DFT results

Calculations on CsRbS (space group F-43m) with DFT (r2SCAN) yield a mean atomic volume of 43 Å³/atom.
With r²SCAN+rVV10, we obtain for CaNi2As2 (space group I4/mmm) a mean atomic volume of 16 Å³/atom.
Calculations on KCuTe (space group P6_3/mmc) with r²SCAN+rVV10 yield a mean atomic volume of 28 Å³/atom. As measured, it has a volume of 28.57 Å³/atom (diffraction).
With DFT (PBE), we obtain for K3Mo2Cl9 (space group R3) a crystal density of 2.65 g/cm3, a formation energy with respect to competing phases of 13 meV per atom and a cohesive energy of 3.43 eV atom⁻¹.
With DFT (PBEsol), we obtain for La2O2I (space group P4/nmm) (compare: mixture) a V_0 (PBEsol) of 25.89 Å³/atom and a formation energy calculated with the PBEsol functional of -2.834 eV atom⁻¹.
Calculations on massicot (PbO) with rev-vdW-DF2 yield a mean atomic volume of 20 Å³/atom. As measured, PbO (Pbcm) has a volume of 19.22 Å³/atom (diffraction).
Calculations on LiInSi2Se6 (space group Fdd2) with hybrid DFT (HSE06) yield a calculated minimum direct energy gap of 2.78 eV.
With DFT (r2SCAN), we obtain for LuNpF8 (space group P422) a crystal density of 7.49 g/cm3, a formation energy with respect to competing phases of 48 meV per atom and a cohesive energy of 5.43 eV atom⁻¹.
Calculations on Ta3Os4IrB2 (space group P4/mbm) with DFT (PBE) yield a net spin moment of 0.0 Bohr magnetons per atom.
Calculations on Tl5Te3 (space group I4/mcm) with DFT (r2SCAN) yield a calculated bandgap of 0.0 eV. As measured, it has a band gap of 0 eV (body-centered tetragonal, a metal, no gap).
With DFT (PBE), we obtain for beta-Li3N a crystal density of 1.67 g/cm3, a formation energy with respect to competing phases of 18 meV per atom and a cohesive energy of 2.89 eV atom⁻¹. Experimentally, Li3N (phase not stated) has a density of 1.27 g/cm³ (hexagonal).
With DFT (r2SCAN), we obtain for Ta3NbOs4Ga2 (space group R-3m) a mean atomic volume of 15 Å³/atom.